First-principles data

crystal	space group	observed	theory	result
ordered Sr₀.₅Ba₀.₅F₂	P4/mmm, #123	-	PET-MAD-S 1.6 (machine-learned potential)	Voigt–Reuss–Hill shear modulus 32.23 GPa; polycrystalline Young's modulus (Hill) 83.10 GPa; C11 106.3 GPa; C12 42.07 GPa; C13 45.28 GPa; C33 114.1 GPa
yttrium gallium oxide (YGaO₃)	C2/m, #12	-	MACE-MPA-0+D3(BJ) (machine-learned potential)	Voigt–Reuss–Hill shear modulus 52.11 GPa; polycrystalline Young's modulus (Hill) 137.8 GPa; Poisson's ratio (Voigt–Reuss–Hill average) 0.322; longitudinal wave velocity of the polycrystalline aggregate 6.286 km s⁻¹; transverse acoustic velocity vT in polycrystalline form 3.220 km s⁻¹; Debye temperature derived from elastic moduli 449.3 K
V₂NbCN₂	Pm, #6	-	MACE-MPA-0 (machine-learned potential)	Voigt–Reuss–Hill shear modulus 77.55 GPa; polycrystalline Young's modulus (Hill) 212.3 GPa
ordered Ta₀.₅Nb₀.₅C	R-3m, #166	-	PET-OMat-S (machine-learned potential)	Voigt–Reuss–Hill shear modulus 171.5 GPa; polycrystalline Young's modulus (Hill) 432.1 GPa; C11 517.3 GPa; C12 173.7 GPa; C13 208.9 GPa; C33 479.0 GPa
rutile SnO2	P42/mnm	shear modulus = 98 GPa (polycrystal, 293 K), Young's modulus = 262 GPa (single crystal, Voigt-Reuss-Hill average of ultrasonic elastic constants), C11 = 262 GPa (single crystal, ultrasonic pulse superposition), C12 = 177.2 GPa (single crystal), C13 = 155.5 GPa (single crystal), C33 = 449.6 GPa (single crystal)	PBE	Voigt–Reuss–Hill shear modulus 84.36 GPa; polycrystalline Young's modulus (Hill) 217.8 GPa; C11 210.6 GPa; C12 142.1 GPa; C13 129.1 GPa; C33 379.0 GPa
wurtzite MgTe	-	-	PBEsol	Voigt–Reuss–Hill shear modulus 11.10 GPa; polycrystalline Young's modulus (Hill) 30.25 GPa; C11 52.49 GPa; C12 30.89 GPa; C13 26.47 GPa
rock-salt InN	Fm-3m, #225	-	SevenNet-l3i5 (machine-learned potential)	Voigt–Reuss–Hill shear modulus 84.75 GPa; polycrystalline Young's modulus (Hill) 214.9 GPa; ΔE relative to the WZ phase 220.8 meV atom⁻¹; Poisson's ratio (Voigt–Reuss–Hill average) 0.268; longitudinal wave velocity of the polycrystalline aggregate 5.716 km s⁻¹; transverse acoustic velocity vT in polycrystalline form 3.218 km s⁻¹
Co3Pt	Pm-3m	-	EAM (force field)	Voigt–Reuss–Hill shear modulus 54.65 GPa; polycrystalline Young's modulus (Hill) 149.8 GPa; C11 229.2 GPa; C12 175.5 GPa; C44 87.63 GPa; Poisson's ratio (Voigt–Reuss–Hill average) 0.371
beta-SrBr2	Fm-3m	-	r2SCAN	Voigt–Reuss–Hill shear modulus 11.11 GPa; polycrystalline Young's modulus (Hill) 29.83 GPa; C11 63.90 GPa; C12 15.31 GPa; C44 6.18 GPa
Zr2NbGe6	C222	-	PET-OMat-S (machine-learned potential)	Voigt–Reuss–Hill shear modulus 79.08 GPa; polycrystalline Young's modulus (Hill) 194.1 GPa; Poisson's ratio (Voigt–Reuss–Hill average) 0.227; longitudinal wave velocity of the polycrystalline aggregate 5.501 km s⁻¹; transverse acoustic velocity vT in polycrystalline form 3.268 km s⁻¹; Debye temperature derived from elastic moduli 413.2 K
MgGeCS	Pmm2, #25	-	PET-MAD-S 1.6 (machine-learned potential)	Voigt–Reuss–Hill shear modulus 47.01 GPa; polycrystalline Young's modulus (Hill) 120.2 GPa; Poisson's ratio (Voigt–Reuss–Hill average) 0.279; longitudinal wave velocity of the polycrystalline aggregate 6.628 km s⁻¹; transverse acoustic velocity vT in polycrystalline form 3.672 km s⁻¹; Debye temperature derived from elastic moduli 475.6 K
ordered In₀.₄Ga₀.₆P	R3m, #160	-	SevenNet-l3i5 (machine-learned potential)	Voigt–Reuss–Hill shear modulus 34.67 GPa; polycrystalline Young's modulus (Hill) 87.34 GPa; C11 107.5 GPa; C12 35.21 GPa; C13 33.44 GPa; C33 126.9 GPa